DFT results

At the HSE06@PBE level, a freestanding sheet of monoclinic GeAs [C2/m] (2-layer stack) shows a calculated direct band gap of 1.610 eV. When bulk GeAs (monoclinic layered, C2/m) is measured, the band gap is 0.8 eV (single crystal, 77 K, scanning tunnelling spectroscopy).

According to DFT (PBEsol), the (110) surface of Sn2S3Se [Imm2] (5.2 Å film) has a calculated direct band gap of 1.211 eV.

At the DFT (LDA) level, a sheet of TiSn2S6 [C2/m] (2 layers) shows a calculated direct band gap of 0.822 eV.

At the r2SCAN+D3(BJ) level, cubic BP (110) (9.6 Å thick film) shows a calculated direct band gap of 1.809 eV. Measurements on BP (F-43m) find a smallest direct gap of 4.25 eV (film, photo- and electroreflectance).

At the DFT (LDA) level, the (11-20) surface of Mg3ZnO4 [P3m1] (4.8 Å film) shows a calculated direct band gap of 2.316 eV.

At the HSE06@PBE level, Ga₄InP₅ (100) [Imm2] (7.9 Å thick film) shows a calculated direct band gap of 1.973 eV.

According to hybrid DFT (HSE06), a sheet of SnSb2Te4 [R-3m] (2 layers) has a calculated direct band gap of 0.580 eV.

At the DFT (PBEsol) level, Hg₂SSe (110) [Pmc2₁] (11.0 Å thick film) shows a calculated direct band gap of 0.402 eV.

According to DFT (PBE), Al₃NAs₂ [I4̄m2] has a calculated direct band gap of 0.192 eV.

At the PBE0@PBE level, LiPS₃ [C2/m] shows a calculated direct band gap of 3.912 eV.

At the HSE06@PBE level, the (0001) surface of beta-Si3N4 [P63/m] (7.3 Å film) shows a calculated direct band gap of 3.299 eV. In experiments on bulk Si3N4 (cubic spinel, Fd-3m), the band gap is 4.8 eV (powder, soft X-ray absorption and emission spectroscopy).

At the PBE0+D3(BJ) level, a (100)-oriented film of Ti₂CaSrO₆ (roughly 8 Å in thickness, outermost O sites occupied by S) shows a calculated direct band gap of 3.165 eV.

According to DFT (PBEsol), chalcopyrite-type SnZnSb₂ (110) (4.5 Å thick film) has a calculated direct band gap of 0.826 eV. Measurements on bulk SnZnSb2 (chalcopyrite, I-42d) find a band gap of 0.4 eV.

At the vdW-DF-cx level, PtSnSSe₃ [Pm] shows a calculated direct band gap of 0.459 eV.

According to HSE06@PBE, Ge₃SSeTe [Cm] has a calculated direct band gap of 0.596 eV.

At the DFT (PBE) level, AlGa₂In₂P₅ (112̄0) [R3m] (4.0 Å thick film) shows a calculated direct band gap of 2.055 eV.

At the hybrid DFT (HSE06) level, rock-salt CsI (001) (7.6 Å thick film) shows a calculated direct band gap of 4.914 eV. As measured, bulk CsI (Pm-3m) has a band gap of 6.2 eV.

At the HSE06@PBE level, β-Ge₃N₄ shows a calculated direct band gap of 3.631 eV.

According to DFT (r2SCAN), rock-salt NaBr has a calculated direct band gap of 4.867 eV. In experiments on it, the band gap is 7.1 eV.

At the PBE+D3(BJ) level, A-type La₂O₃ shows a calculated direct band gap of 3.971 eV. As measured, La2O3 (C-form, Ia-3) has an optical gap of 5.6 eV (film, onset of strong absorption, UV absorption edge).

According to HSE06@PBE, zinc-blende MgSe (110) (8.4 Å thick film) has a calculated direct band gap of 3.740 eV. When bulk MgSe (zinc blende, F-43m) is measured, the band gap is 4.05 eV (300 K).

According to hybrid DFT (HSE06), rutile TiO₂ (001) [P4₂/mnm] (8.9 Å thick film) has a calculated direct band gap of 4.042 eV. Experiment gives bulk TiO2 (rutile, P42/mnm) a smallest direct gap of 3.2 eV.

According to rev-vdW-DF2, SnGeSeTe [Pm] has a calculated direct band gap of 0.575 eV.

According to DFT (PBE), SnPb₂SeTe₂ (100) [Imm2] (4.4 Å thick film) has a calculated direct band gap of 1.014 eV.

At the DFT (PBEsol) level, AlGa₄N₅ (100) [I4̄] (10.6 Å thick film) (remark: doubtful: the gap is so narrow that the bands may be crossed or inverted) shows a calculated direct band gap of 0.105 eV. When Al0.2Ga0.8N (alloy, P63mc) is measured, the band gap is 3.81 eV (film, photoluminescence peak).

According to rev-vdW-DF2, a freestanding sheet of 2H-WS₂ (3-layer stack) has a calculated direct band gap of 1.833 eV. In experiments on bulk WS2 (P63/mmc), the smallest direct gap is 1.98 eV (300 K, A exciton transition energy, exciton binding not added).

According to r2SCAN0, a sheet of ZnWO4 [C2/c] (1 layer) has a calculated direct band gap of 6.152 eV.

At the DFT (PBEsol) level, Zn₄Se₂TeS (100) [I4̄2m] (11.4 Å thick film) shows a calculated direct band gap of 0.761 eV.

According to DFT (PBEsol), a (010)-oriented film of SnSiO₄ (~10 Å thick ({110} of the parent tetragonal lattice)) has a calculated direct band gap of 1.245 eV.

At the DFT (PBE) level, the (11-20) surface of MgZnO2 [R-3m] (6.1 Å film) shows a calculated direct band gap of 0.873 eV. Experiment gives MgZnO2 (alloy, P63mc) a band gap of 4.5 eV (film).

According to PBE+D4, a freestanding sheet of BiSb₃Se₂Te₄ [Cm] (thickness 1 layer) has a calculated direct band gap of 0.997 eV.

According to DFT (PBEsol), SnGe₅ (010) [Imm2] (slab thickness 12.4 Å, H-passivated) has a calculated direct band gap of 0.504 eV.